First-principles data

| Formula | Space group | System | Method | Remark | Result | observed |
|---|---|---|---|---|---|---|
| cubic perovskite potassium niobate | - | - | BLYP | - | average volume per atom 13 Å3/atom | KNbO3 (P4mm): volume = 12.98 Å³/atom (diffraction) |
| Rb2CdF2Cl2 | P4/mmm, no. 123 | - | r2SCAN+D3(BJ) | - | ΔEf -2.4 eV/atom | - |
| rutile vanadium dioxide | P4_2/mnm, no. 136 | under biaxial strain of +0.75% in the (110) plane | GGA-PBEsol | - | D(E) averaged from about 0.2 eV below to about 0.2 eV above EF 0.512 states/eV per atom; spin polarization P close to the Fermi level 88.30 %; largest atomic spin magnetic moment 1.038 μ_B; elastic strain energy 1.822 meV per atom; mean biaxial stress (tension positive) 4.477 GPa | - |
| lead mercury telluride (Pb2HgTe3) | Immm, no. 71 | - | DFT-LDA | doubtful | D(E) averaged from about 0.2 eV below to about 0.2 eV above EF 0.278 states/eV per atom | - |
| VTeSe | - | atomically thin sheet | DFT-LDA | - | min. optical phonon freq. at Γ (imag. as negative) 106.8 cm^-1 | - |
| ordered WS1.5Te0.5 | P3m1, no. 156 | uniaxial [1-100] strain of -2.4% | PBE+D3(BJ) | - | orientationally averaged effective hole mass (harmonic average) 0.836 mₑ; elastic strain energy 7.904 meV per atom; longitudinal stress in uniaxial tension (+) or compression (−) -5.590 GPa | - |
| hafnium zirconium nitride (HfZr2N3) | P2_1/m, no. 11 | - | PET-MAD-S 1.6 (machine-learned potential) | - | arithmetic mean of the Voigt and Reuss shear moduli 130.7 GPa; E_Hill 325.1 GPa; maximum zone-centre phonon frequency ω_max of the modelled cell 497.5 cm^-1; configurational energy (P2/m ordering taken as zero) -3.837 meV per atom; ν (Hill average) 0.244; speed of sound (longitudinal, polycrystalline) 6.440 km/s | - |
| SnGeSSe3 | Pm, no. 6 | under biaxial strain of +1.6% in the (001) plane | PBE+D3(BJ) | - | elastic strain energy 4.144 meV per atom; mean biaxial stress (tension positive) 1.770 GPa | - |